DFT results

MoTiSiGe (P3m1, trigonal), SL with (m, n) = (3, 3) by r2SCAN → energy of formation -0.27 eV per atom
Hg2SSe (P3m1) by r2SCAN (remark: doubtful: it includes the strain energy of another functional's geometry) → energy of formation -0.26 eV per atom
Sn2Co4VTi (P4/mmm, tetragonal), SL with (m, n) = (1, 1) by PBEsol (remark: doubtful) → energy of formation -0.27 eV per atom
AlGaCO (R3m), 2 + 2 superlattice by PBEsol → density 4.354 g/cm³, mean distance to the nearest neighbour 1.935 Å, lattice constant a 3.261 Å, lattice constant c 30.99 Å, mean distance from Ga to its 4 nearest neighbours 2.000 Å, mean distance from Al to its 4 nearest neighbours 1.962 Å
ScSbSeTe2, 2D sheet, bilayer, 180° twist, Te on top of Se by HSE06 (remark: doubtful: the step to a band edge, which was taken from another method's bands, may not hold here) → work function 6.09 eV
Nb2S2TeSe (R3m, rhombohedral), SL with (m, n) = (1, 1) by PBE+D3(BJ) → density of states within about 0.4 eV of the Fermi level 0.749 states/eV per atom
GaAlN2 (Pmc21, orthorhombic), SL with (m, n) = (1, 1) by PBE → mean distance from Al to its 4 nearest neighbours 1.907 Å
GaAlIn2O6 (R3, rhombohedral), SL with (m, n) = (1, 1) by SevenNet-l3i5 (machine-learned potential) → shear modulus (Hill average) 77.75 GPa, Young's modulus (Hill average) 201.1 GPa, highest zone-centre vibration of the computed cell 635.7 cm⁻¹, Poisson's ratio (Hill average) 0.293, longitudinal speed of sound in a polycrystal 6.465 km/s, transverse speed of sound in a polycrystal 3.497 km/s
Zn3SSe2 (I-4m2, tetragonal) by r2SCAN → mean electron mass 0.15 electron masses
Lu2ScLaO6 (P3m1, trigonal), SL with (m, n) = (1, 1) by PBE → mean electron mass 1.62 electron masses
wurtzite indium phosphide (P63mc, hexagonal) by PBE → calculated band gap 0.50 eV [lab value: InP (P63mc): band gap = 1.42 eV (nanostructure, 300 K, photoluminescence)]
GaInS2, 2D sheet, bilayer, 0° twist, S at the hollow site by PBE+D3 (remark: doubtful) → ionization potential 5.71 eV
NbTaPSbS2 (Cm, monoclinic), SL with (m, n) = (1, 1) by PBEsol (remark: doubtful: it includes the strain energy of another functional's geometry) → energy of formation -0.70 eV per atom
WSeTe, 2D sheet by r2SCAN+rVV10 → calculated smallest direct gap 1.394 eV
Ni2SeS (P-6m2, hexagonal), SL with (m, n) = (1, 1) by PBE → energy of formation -0.24 eV per atom
WTaS4 (P-6m2, hexagonal) by r2SCAN+rVV10 → energy of formation -1.10 eV per atom
Co2CaSrO4 (P4/mmm, tetragonal), SL with (m, n) = (2, 2) by BLYP → calculated band gap 0.00 eV
Sb2Te3, sheet, two layers, turned 180°, Te over Te by r2SCAN → ionization potential 4.85 eV
Ni2CuGe2 (Pmma, orthorhombic) by LDA → density of states within about 0.4 eV of the Fermi level 0.484 states/eV per atom
NaAgCl2 (P4/mmm), 1 + 1 superlattice by PBEsol → bulk modulus 41 GPa
NiPtSi2 (Pmn21, orthorhombic) by PET-OMat-S (machine-learned potential) → volume 13.8 Å³ per atom
PdPtAu2 (P-6m2), 1 + 1 superlattice by PET-OMat-S (machine-learned potential) → elastic constant C44 23.43 GPa
InGaAl2N4 (Pm), 2 + 2 superlattice by PBE → mean electron mass 0.23 electron masses
AlIn3As4 (Cm, monoclinic) by PBEsol → lattice constant a 14.02 Å, lattice constant b 4.234 Å, lattice constant c 7.325 Å, density 5.204 g/cm³, mean distance to the nearest neighbour 2.544 Å, β of the conventional cell 100.0 °